First-principles data

| formula | symmetry | system | functional | remark | result | expt. |
|---|---|---|---|---|---|---|
| SnZr<sub>3</sub>Ge<sub>4</sub> | P-43m | - | MACE-MPA-0 (machine-learned potential) | - | lowest optical phonon at the zone centre (negative if imaginary) 28.93 cm⁻¹ | - |
| BiSbSe<sub>2</sub>Te | - | two-dimensional crystal, biaxial strain ε<sub>∥</sub> = +2% | MACE-MPA-0 (machine-learned potential) | - | lowest optical phonon at the zone centre (negative if imaginary) 41.63 cm⁻¹ | - |
| YGaSi | P-62m | - | SevenNet-l3i5 (machine-learned potential) | - | lowest optical phonon at the zone centre (negative if imaginary) -49.76 cm⁻¹ | - |
| NaBiSe<sub>2</sub> | R3m | - | MACE-MPA-0 (machine-learned potential) | - | lowest optical phonon at the zone centre (negative if imaginary) 42.23 cm⁻¹ | - |
| PbSnPAs | R3m | - | PBE+D3(BJ) | - | lowest optical phonon at the zone centre (negative if imaginary) 32.03 cm⁻¹ | - |
| Zn<sub>3</sub>SeTe<sub>2</sub> | P3m1 | - | PBE+D3(BJ) | - | lowest optical phonon at the zone centre (negative if imaginary) 36.06 cm⁻¹ | - |
| spinel CdGa2O4 | Fd-3m | +0.5% biaxial strain in the (001) plane | DFT (PBEsol) | - | lowest optical phonon at the zone centre (negative if imaginary) 127.8 cm⁻¹; mean electronic relative permittivity 4.609; long-wavelength refractive index (mean over directions) 2.147 | - |
| BN (boron nitride) | F-43m | (001) plane strained biaxially by -2% | DFT (PBE) | - | lowest optical phonon at the zone centre (negative if imaginary) 1057 cm⁻¹; mean electronic relative permittivity 4.588; long-wavelength refractive index (mean over directions) 2.142; birefringence (extraordinary less ordinary index) 0.033 | unstrained BN (F-43m): electronic permittivity = 4.5; unstrained BN (hexagonal layered (hBN), P63/mmc): size of the birefringence = 0.9 (single crystal, at 250 nm, optically negative, imaging spectroscopic ellipsometry); unstrained BN (zincblende, F-43m): refractive index = 2.117 (visible range) |
| MgZnPI | P3m1 | - | DFT (PBE) | - | lowest optical phonon at the zone centre (negative if imaginary) 55.48 cm⁻¹ | - |
| Na<sub>3</sub>Y<sub>3</sub>Se<sub>5</sub>S | Cm | 1 GPa | DFT (PBEsol) | - | lowest optical phonon at the zone centre (negative if imaginary) 80.80 cm⁻¹; mean electronic relative permittivity 6.168; long-wavelength refractive index (mean over directions) 2.484 | - |
| LaHg2 | P6/mmm | -2% biaxial strain in the (0001) plane | DFT (PBEsol) | - | lowest optical phonon at the zone centre (negative if imaginary) 46.96 cm⁻¹ | - |
| 3C-silicon carbide | - | (110) plane strained biaxially by +0.75% | DFT (PBE) | - | lowest optical phonon at the zone centre (negative if imaginary) 760.0 cm⁻¹; mean electronic relative permittivity 6.995; long-wavelength refractive index (mean over directions) 2.645 | unstrained SiC (3C, F-43m): electronic permittivity = 6.52 (index squared extrapolated to zero photon energy, refractive index extrapolation), refractive index = 2.7 (at 500 nm) |
| Zn6MnO8 | Fm-3m | - | r2SCAN meta-GGA | - | lowest optical phonon at the zone centre (negative if imaginary) 78.10 cm⁻¹ | - |
| PtAl<sub>2</sub> (platinum dialuminide) | I4/mmm | - | PET-OMat-S (machine-learned potential) | - | lowest optical phonon at the zone centre (negative if imaginary) 147.0 cm⁻¹ | - |
| hcp Cd | P63/mmc | - | PET-MAD-S 1.6 (machine-learned potential) | doubtful: it relaxed to a cell whose proportions differ from the given one's by over 8% | lowest optical phonon at the zone centre (negative if imaginary) 30.57 cm⁻¹ | - |
| wurtzite boron phosphide | - | (0001) plane strained biaxially by +1% | SCAN | - | lowest optical phonon at the zone centre (negative if imaginary) 222.0 cm⁻¹ | - |
| Li<sub>2</sub>MgSn | Fm-3m | - | DFT (PBEsol) | - | lowest optical phonon at the zone centre (negative if imaginary) 152.7 cm⁻¹ | - |
| Sc8InGaAl2N12 | P-1 | - | r2SCAN meta-GGA | - | lowest optical phonon at the zone centre (negative if imaginary) 124.1 cm⁻¹ | - |
| MgIn | P-6m2 | - | DFT (PBE) | - | lowest optical phonon at the zone centre (negative if imaginary) 102.3 cm⁻¹ | - |
| InSe (indium monoselenide) | - | two-dimensional crystal | MACE-MPA-0 (machine-learned potential) | - | lowest optical phonon at the zone centre (negative if imaginary) 39.64 cm⁻¹ | - |
| Cu<sub>11</sub>Ni | P-6m2 | - | PET-OMat-S (machine-learned potential) | - | lowest optical phonon at the zone centre (negative if imaginary) 27.86 cm⁻¹ | - |
| GdYH<sub>2</sub>O<sub>4</sub> | Pm | - | MACE-MPA-0 (machine-learned potential) | - | lowest optical phonon at the zone centre (negative if imaginary) 136.6 cm⁻¹ | - |
| ZnGeN<sub>2</sub> (zinc germanium nitride) | R3m | - | PET-OMat-S (machine-learned potential) | - | lowest optical phonon at the zone centre (negative if imaginary) 122.2 cm⁻¹ | - |
| 4H-Ge | P63/mmc | - | GFN1-xTB (tight binding) | - | lowest optical phonon at the zone centre (negative if imaginary) 41.62 cm⁻¹ | - |